{"compound": "Ga5AlSb6", "space_group": "P3m1", "system": "neutral Al interstitial, 36-atom cell, from the pure elements", "method": "DFT-LDA", "remark": "doubtful: it includes the strain energy of another functional's geometry", "E_f [eV]": 1.79}
{"compound": "SnPb3O4", "space_group": "Pm", "system": "free-standing 2D crystal, 1 layer", "method": "PBE0@PBE", "computed Eg (direct) [eV]": 3.973}
{"compound": "Hf4NbN5", "space_group": "R-3m", "system": "Ta substituting for Hf (site 1 of 2), 25% Ta", "method": "DFT (PBEsol)", "average DOS within approximately ±0.4 eV of the Fermi level [states/eV per atom]": 0.313}
{"compound": "Mg2CaSrO8", "space_group": "P-1", "method": "DFT (PBE)", "hole effective mass mh* harmonically averaged over directions [m₀]": 1.408}
{"compound": "ordered In0.5Ga0.5Se", "space_group": "R3m", "system": "free-standing 2D crystal, 1 layer", "method": "PBEsol+D3(BJ)", "remark": "doubtful", "ionisation energy [eV]": 5.78}
{"compound": "Sb2Se3", "space_group": "Pnma", "system": "sheet, 3 layers", "method": "DFT-LDA", "electron affinity [eV]": 4.44, "experiment": "Sb2Se3 (Pnma): electron affinity = 4.15 eV"}
{"compound": "ordered GaTe0.5Se0.5", "space_group": "P3m1", "system": "free-standing 2D crystal, 1 layer", "method": "HSE06@PBE", "computed energy band gap [eV]": 1.92, "experiment": "GaTe0.5Se0.5 (alloy, monoclinic, C2/m): band gap = 1.8 eV (nanostructure, photoluminescence)"}
{"compound": "ordered Ge1.5Sn1.5N4", "space_group": "Pm", "method": "MACE-MPA-0 (machine-learned potential)", "volume per atom [Å^3/atom]": 14.8}